Simulation summary

| Formula | Space group | Case | Method | Remark | Result | measured |
|---|---|---|---|---|---|---|
| lunar caustic (AgNO3) | #167 | with the lattice vectors of NaNO3 | r2SCAN | doubtful | electron band mass 5.59 m_e | - |
| strontium aluminum niobate (Sr2AlNbO6) | #123 | -1.6% isotropic strain within the (001) plane | LDA | - | E(ε) − E(0) 8.433 meV atom⁻¹; average in-plane stress (tensile positive) -7.319 GPa | - |
| CNNbW | #156 | +2.25% isotropic strain within the (0001) plane | r2SCAN | - | DOS within ~0.2 eV of EF 0.132 states/eV per atom | - |
| trigonal iridium ditelluride | - | +0.75% isotropic strain within the (11-20) plane | PBE+D3(BJ) | - | volume per atom 23.9 Å³/atom | unstrained IrTe2 (C2): volume = 23.77 Å³/atom (100 K, diffraction) |
| Mo4SeTe7 | #156 | uniaxial ε_[1-100] = +1%, ε⊥ = 0 | rev-vdW-DF2 | - | hole effective mass (harmonic mean over directions) 1.376 m_e; E(ε) − E(0) 0.881 meV atom⁻¹; σ_uniaxial (tensile > 0) 1.233 GPa | - |
| O6Sr2TiZr | #87 | - | SevenNet-l3i5 (machine-learned potential) | - | volume per atom 13.3 Å³/atom | - |
| Ge5SiN8 | F-43m | - | PBE+D2 | - | calculated band-gap energy 1.92 eV | - |
| HfNbTi2Si4 | Pmmm | -0.8% biaxial strain in the (100) plane | PET-OMat-S (machine-learned potential) | - | volume per atom 15.7 Å³/atom | - |
| SrBaRu2O6 | Fm-3m | at 4 GPa | AM05 | - | net spin moment 0.22 Bohr magnetons per atom | - |
| AgCu4Pt | #6 | -0.5% isotropic strain within the (001) plane | PBEsol | - | a 4.402 angstrom; b 2.724 angstrom; length of lattice vector c 6.441 angstrom; density ρ 12.03 g/cc; mean NN distance 2.540 angstrom; d_min(Pt–first shell) 2.578 angstrom | - |
| AlGaHf4 | #124 | - | PBEsol | - | E_form -0.35 eV/atom | - |
| HfZr | #166 | - | WC | - | DOS within ~0.2 eV of EF 1.540 states/eV per atom; mean magnitude of the group velocity on the Fermi surface 4.426 10⁵ m/s | - |
| AuCl4Ga | #12 | - | LDA | - | electron band mass 0.46 m_e | - |
| AlIn3N4 | #7 | +2% isotropic strain within the (001) plane | GFN1-xTB (tight binding) | - | E(ε) − E(0) 5.485 meV atom⁻¹; average in-plane stress (tensile positive) 2.691 GPa | - |
| BiCaFHg | #129 | - | r2SCAN | - | E_form -1.63 eV/atom | - |
| TaFeGe | P-62m | spins ferromagnetic | LDA | - | net spin moment 0.00 Bohr magnetons per atom | - |
| GeS | - | sheet, on the lattice of GeSe | WC | - | hole effective mass (harmonic mean over directions) 0.312 m_e | - |
| chalcopyrite lithium gallium ditelluride | - | - | PBEsol+D3 | - | calculated band-gap energy 1.79 eV | band gap = 2.41 eV |
| Re2Se3Te | #156 | - | PBE+D3(BJ) | - | net spin moment 0.07 Bohr magnetons per atom | - |
| Al2As5Ga3 | #44 | - | PBE | - | hole effective mass (harmonic mean over directions) 0.149 m_e | - |
| CdCl2-type NiCl2 | R-3m | at 3 GPa | rev-vdW-DF2 | - | volume per atom 18.0 Å³/atom | NiCl2 (R-3m) at ambient pressure: volume = 20.31 Å³/atom (diffraction) |
| cobalt monotelluride (CoTe) | #194 | - | PBEsol | - | DOS within ~0.2 eV of EF 0.809 states/eV per atom; mean magnitude of the group velocity on the Fermi surface 3.893 10⁵ m/s | - |
| potassium hexachlorotellurate(IV) (K2TeCl6) | #225 | at 1 GPa | PBE+D3(BJ)-ATM | - | calculated band-gap energy 2.34 eV | - |
| GaInO6Sc2 | #164 | - | LDA | - | electron band mass 0.30 m_e | - |